SnSiO$_4$ (space group I4$_1$/a) by AM05 => formation energy per atom -2.08 eV/atom
BaSrMg6Ag4 (space group Pmmm), 1 + 1 superlattice by PBEsol => V/N 24.0 Å^3/atom
VWIr4 (space group P2/c), 2 + 2 superlattice by r²SCAN+D3(BJ) => V/N 14.1 Å^3/atom
PtSiGe (space group P4/mmm), 2 + 2 superlattice by PET-OMAD-S (machine-learned potential) => isotropic shear modulus μ (Hill approximation) 19.20 GPa, VRH-averaged elastic modulus E 54.85 GPa, VRH Poisson's ratio 0.429, longitudinal acoustic velocity (polycrystalline average) 3.988 km s⁻¹, S-wave velocity of the polycrystalline material 1.409 km s⁻¹, Debye temperature from elastic constants 185.7 K
Ag4PtAu (space group P-3m1), 3 + 3 superlattice by SCAN+rVV10 => electronic DOS in a window of about ±0.4 eV centered on the Fermi energy 0.299 states/eV per atom
LaScZr$_2$P$_4$ (space group P2/m), 1 + 1 superlattice by r2SCAN => electronic DOS in a window of about ±0.4 eV centered on the Fermi energy 0.374 states/eV per atom
HfMn$_2$Co$_2$Zn (space group P-4m2), 2 + 2 superlattice by PBEsol => magnetic moment 0.67 μ_B/atom
BaAg$_2$ (space group P6/mmm) by r2SCAN => electronic DOS in a window of about ±0.4 eV centered on the Fermi energy 0.423 states/eV per atom
SrMgBi (space group I4/mmm) by PET-OMat-S (machine-learned potential) => elastic stiffness coefficient c$_{44}$ 14.29 GPa, largest normal-mode wavenumber at the simulation cell's Brillouin-zone center 192.8 cm^-1, VRH Poisson's ratio 0.266, longitudinal acoustic velocity (polycrystalline average) 3.193 km s⁻¹, S-wave velocity of the polycrystalline material 1.803 km s⁻¹, Debye temperature from elastic constants 188.5 K
NaTaO$_3$ (space group R3c) by GW (G0W0@PBE) => calculated energy band gap 4.25 eV; vs experiment: NaTaO3 (perovskite): band gap 4.0 eV (approximate value)
TiAg (space group Pmma) by r2SCAN => formation energy per atom 0.04 eV/atom; vs experiment: TiAg (P4/nmm): formation enthalpy -3.199 kJ/mol (powder, direct synthesis calorimetry)
Nb4Co4InGa (space group P4/m), 1 + 1 superlattice by N12 (remark: doubtful: it includes the strain energy of another functional's geometry) => formation energy per atom -0.27 eV/atom
Ba$_2$CuAgSb$_2$ (space group P-6m2), 1 + 1 superlattice by revPBE0 => V/N 31.4 Å^3/atom
Nb2ZrTiSi4 (space group Pm) by PBEsol => electronic DOS in a window of about ±0.4 eV centered on the Fermi energy 0.503 states/eV per atom
LaZnGa$_2$Ge (space group I4mm) by PBEsol => V/N 19.6 Å^3/atom
LuOBr, nanosheet, two layers, parallel, Br over Br by LDA => ionization energy 7.27 eV
AuMnS$_2$ (space group P2/c) by PBEsol => Mn–neighbour distance averaged over the 6 closest atoms 2.286 Å
Rh$_6$FeIr (space group P-3m1), 2 + 2 superlattice by PBEsol => density 13.39 g cm⁻³, average distance from each atom to its closest neighbor 2.631 Å, lattice parameter along the a axis 5.372 Å, lattice constant c 8.591 Å, Ir–neighbour distance averaged over the 12 closest atoms 2.673 Å, Fe–neighbour distance averaged over the 12 closest atoms 2.658 Å
Ag$_2$AlGaO$_4$ (space group P-3m1), 1 + 1 superlattice by HSE06 => calculated energy band gap 2.46 eV
SrCaMo$_2$O$_8$ (space group I-4), 1 + 1 superlattice by BLYP => effective mass of electrons 2.67 m_0
AlGaTe$_2$ (space group P4/nmm), 4 + 4 superlattice by MN15-L => electronic DOS in a window of about ±0.4 eV centered on the Fermi energy 0.414 states/eV per atom
ScCuSi (space group Pnma) by r2SCAN => V/N 15.6 Å^3/atom
SrCaMg2Cu4 (space group P4/mmm), 2 + 2 superlattice by PBEsol => V/N 19.1 Å^3/atom
LaAmI$_6$ (space group P-6), 1 + 1 superlattice by PBEsol => largest local magnetic moment (spin contribution) 6.172 μB
MoWB$_2$O$_8$ (space group P-4), 1 + 1 superlattice by OFR2 (remark: doubtful: the cell isn't fully relaxed) => formation energy per atom -1.93 eV/atom
Co$_3$Ni$_3$Pt$_2$ (space group Pmmm), 1 + 1 superlattice by MACE-MPA-0 (machine-learned potential) => isotropic shear modulus μ (Hill approximation) 106.9 GPa, VRH-averaged elastic modulus E 276.2 GPa, VRH Poisson's ratio 0.292, longitudinal acoustic velocity (polycrystalline average) 5.385 km s⁻¹, S-wave velocity of the polycrystalline material 2.918 km s⁻¹, Debye temperature from elastic constants 420.1 K
BaPbTi$_2$O$_6$ (space group P4mm), 2 + 2 superlattice by LDA => V/N 12.1 Å^3/atom
A15 Nb$_3$Sn (space group Pm-3n) by r²SCAN-L => electronic DOS in a window of about ±0.4 eV centered on the Fermi energy 1.190 states/eV per atom
Mo$_6$AlPt (space group Pm-3), 1 + 1 superlattice by HSE06 (remark: doubtful: it includes the strain energy of another functional's geometry) => formation energy per atom -0.18 eV/atom
ZnCdGa$_2$O$_5$ (space group R3m), 1 + 1 superlattice by PBEsol => directionally averaged hole effective mass (harmonic mean) 0.739 m_0
Ag4SiGeS2Te4 (space group Cm), 1 + 1 superlattice by optB88-vdW (remark: doubtful: it includes the strain energy of another functional's geometry) => formation energy per atom -0.07 eV/atom
CaTlSCl, nanosheet, two layers, parallel, Tl over Cl by HSE12s => calculated energy band gap 1.45 eV